{"formula": "BaCaGa4O8", "sg": "Imm2", "case": "under 15 GPa pressure", "xc": "DFT (PBEsol)", "cell volume per atom [Å³/atom]": 12, "measured": "BaCaGa4O8 (Imm2) at ambient pressure: volume 14.01 Å³/atom (293 K, diffraction)"}